Simulation summary

Q: What does rVV10 give for monoclinic C10H9NO2 [P21] (at 2 GPa)?
A: The volume per atom is 8.5 Å3/atom.
Experimentally, C10H9NO2 (P21) at ambient pressure has a volume of 9.85 Å³/atom (294 K, diffraction).

Task: estimate the DFT (r2SCAN) result for Ta5VRhNi [Pmm2].
Answer: volume per atom 16.0 Å3/atom

Q: What does DFT (r2SCAN) give for Sb2Te2Se [Immm]?
A: The volume per atom is 31.7 Å3/atom.
In the lab, Sb2Te2Se (R-3m) shows a volume of 30.32 Å³/atom (302 K, diffraction).

Q: What does DFT (PBEsol) give for cubic Sc4C3 [I-43d]?
A: The volume per atom is 13.0 Å3/atom.

Q: What does PET-MAD-S 1.6 (machine-learned potential) give for monoclinic Na2Al2As3 [P21/c] (-2.4% biaxial strain in the (010) plane)?
A: The volume per atom is 22.0 Å3/atom.
Experimentally, unstrained Na2Al2As3 (P21/c) has a volume of 22.70 Å³/atom (diffraction).

Task: estimate the r2SCAN+D3(BJ) result for InGa5Te3Se3 [Cm] (+1% biaxial strain in the (001) plane).
Answer: volume per atom 29.1 Å3/atom

Task: estimate the HSE06+D3 result for orthorhombic C2H3P [Cmc21] (remark: doubtful: two programs disagree under rVV10).
Answer: volume per atom 14.4 Å3/atom

Q: What does HSE06+D3 give for ZnGa2S4 [P-3m1]?
A: The volume per atom is 20.6 Å3/atom.

Q: What does DFT (PBEsol) give for Co2Pd3Fe [Pmm2] (-1.5% uniaxial strain along [001])?
A: The volume per atom is 12.9 Å3/atom.

Q: What does DFT-LDA give for cubic TaCo4Au [F-43m]?
A: The volume per atom is 11.9 Å3/atom.

Task: estimate the DFT (r2SCAN) result for wolframite-type NiMoO4 [P2/c].
Answer: volume per atom 10.5 Å3/atom

Task: estimate the DFT (r2SCAN) result for hexagonal Co3N [P6322] (+1.6% biaxial strain in the (10-10) plane) (remark: doubtful).
Answer: volume per atom 9.7 Å3/atom